Computed values

N substituting for O (site 1 of 3) in Sr2CoReO6 (P21/c) (1 in 24) was studied in PBEsol (remark: not the ground state), where its net μ_spin per cell equals 9 Bohr magnetons and its maximum site-projected spin moment equals 2.361 Bohr magnetons. The neutral Os vacancy (V_Os) in Rb₂OsO₂F₄ (#12) (36-site supercell) was studied in r²SCAN (remark: doubtful: the moment doesn't fit the electron count, so bands are partly filled on this k-mesh), where its net μ_spin per cell equals 1.157 Bohr magnetons and its maximum site-projected spin moment equals 0.338 Bohr magnetons. Within r²SCAN, an In-for-Ni substitution (In_Ni) (site 2 of 2) in alpha-nickel(II) molybdate (#12) (1-in-4 replacement) is found to have a net μ_spin per cell of 5 Bohr magnetons and a maximum site-projected spin moment of 1.671 Bohr magnetons. Within r2SCAN+D3(BJ)-ATM, an Ag-for-Bi substitution (Ag_Bi) in rhombohedral Ba₂BiTaO₆ (1-in-4 replacement) (remark: doubtful: the moment doesn't fit the electron count, so bands are partly filled on this k-mesh) is found to have a net μ_spin per cell of 1.407 Bohr magnetons and a maximum site-projected spin moment of 0.474 Bohr magnetons. A Ge-for-P substitution (Ge_P) in LiPVO₄F (#2) (1-in-4 replacement) was studied in r²SCAN, where its net μ_spin per cell equals 7 Bohr magnetons and its maximum site-projected spin moment equals 1.548 Bohr magnetons. The neutral F vacancy (V_F) in RbGeFBr₂ (#11) (40-site supercell) was studied in r2SCAN+D3(BJ), where its net μ_spin per cell equals 1 Bohr magnetons and its maximum site-projected spin moment equals 0.377 Bohr magnetons. A neutral Ca interstitial in CaInVF6 (P312) (27-atom cell) was studied in PBEsol, where its net μ_spin per cell equals 8 Bohr magnetons and its maximum site-projected spin moment equals 2.178 Bohr magnetons. Within r²SCAN, neutral interstitial Li (Liᵢ) in Rb₂ZnGe (#63) (32-site supercell) (remark: doubtful: the moment doesn't fit the electron count, so bands are partly filled on this k-mesh) is found to have a net μ_spin per cell of 0.750 Bohr magnetons and a maximum site-projected spin moment of 0.045 Bohr magnetons. Within HSE06, CuAu-type NiPt (remark: doubtful: the run may have ended in a false, metastable or unconverged electronic or spin state) is found to have a net μ_spin per cell of 24.3 Bohr magnetons and a maximum site-projected spin moment of 1.288 Bohr magnetons. As measured, Ni0.5Pt0.5 (alloy, Fm-3m) has an ordered moment of 0.28 μB (for Ni, magnetic diffuse neutron scattering). A neutral Al-on-Fe antisite (next to 2 Al and 12 Fe) in Fe8Al (I4/mmm) (27-atom cell) was studied in LDA (remark: doubtful), where its net μ_spin per cell equals 49.67 Bohr magnetons. Within r²SCAN, the neutral Cs vacancy (Vac_Cs) (site 1 of 2) in Cs₂NaVF₆ (#166) (40-site supercell) (remark: doubtful: the cell isn't fully relaxed) is found to have a net μ_spin per cell of 7 Bohr magnetons and a maximum site-projected spin moment of 1.623 Bohr magnetons. Within r²SCAN, the neutral Ca vacancy (V_Ca) (site 5 of 5) in Ca₅MnP₄ (#8) (30-site supercell) (remark: not the ground state) is found to have a net μ_spin per cell of 13 Bohr magnetons and a maximum site-projected spin moment of 4.174 Bohr magnetons. Sn substituting for Ga (site 4 of 5) in In3Ga5Se8 (P3m1) (1 in 15) was studied in r2SCAN+rVV10 (remark: doubtful), where its net μ_spin per cell equals 0.333 Bohr magnetons and its maximum site-projected spin moment equals 0.053 Bohr magnetons. Within r2SCANh, a Ru-for-Ge substitution (Ru_Ge) in orthorhombic copper metagermanate (25% Ru doping) (remark: not the ground state; doubtful) is found to have a net μ_spin per cell of 4 Bohr magnetons. A Br-for-O substitution (Br_O) in NaCl-type strontium monoxide (1-in-16 replacement) was studied in r²SCAN (remark: doubtful: the moment doesn't fit the electron count, so bands are partly filled on this k-mesh), where its net μ_spin per cell equals 0.774 Bohr magnetons and its maximum site-projected spin moment equals 0.022 Bohr magnetons. A Mg-for-Si substitution (Mg_Si) (site 2 of 2) in coesite (silicon(IV) oxide) (1-in-8 replacement) was studied in PBEsol, where its net μ_spin per cell equals 2 Bohr magnetons and its maximum site-projected spin moment equals 0.360 Bohr magnetons.